Within MACE-MPA-0 (machine-learned potential), Rh2CuAl2 (P3m1) is found to have a volume of 15.3 Å³ per atom.
monoclinic YScN$_2$ (Cm) was studied in PET-OMat-S (machine-learned potential), where its polycrystalline shear modulus in the Voigt-Reuss-Hill approximation equals 126.3 GPa, its E$_{VRH}$ equals 303.3 GPa, its maximum zone-centre vibrational frequency of the computational cell equals 594.0 cm^-1, its total energy with respect to the C2/m-ordered phase equals -3.211 meV per atom, its Voigt-Reuss-Hill Poisson ratio ν$_{VRH}$ equals 0.200 and its longitudinal wave velocity of the polycrystalline aggregate equals 8.123 km s⁻¹.
Experimentally, BPO4 (I-4) has a volume of 10.38 Å³/atom (diffraction). Within r²SCAN, cristobalite-type BPO$_4$ is found to have a volume of 10.5 Å³ per atom.
When MgZn2O3 (alloy, P63mc) is measured, the band gap is 3.99 eV (film, optical transmission). monoclinic MgZn$_2$O$_3$ (Cm) (under biaxial strain of +3.6% in the (100) plane, other dimensions fixed) was studied in GGA-PBEsol, where its theoretical direct band gap equals 1.181 eV.
Within r2SCAN+D3(BJ), monoclinic WMoS$_2$Se$_2$ (Pm) (biaxial ε$_∥$ = -1.5%, (001) plane) is found to have a volume of 18.7 Å³ per atom.
Zn4TeSSe2 (P3m1) (-1% biaxial strain in the (0001) plane) was studied in r²SCAN, where its hole effective mass m$_h$* harmonically averaged over directions equals 0.322 m₀, its E$_{strained}$ − E$_{unstrained}$ equals 1.925 meV per atom and its half-trace of the in-plane stress tensor (compression negative) equals -1.297 GPa.
Within GGA-PBEsol, a nanosheet of SnMoS$_4$ is found to have an electronic DOS in a window of about ±0.2 eV centered on the Fermi energy of 0.350 states/eV per atom.
Within WC, B3 LiCl (remark: doubtful: it includes the strain energy of another functional's geometry) is found to have a relative energy (rocksalt phase = 0) of 22.85 meV per atom.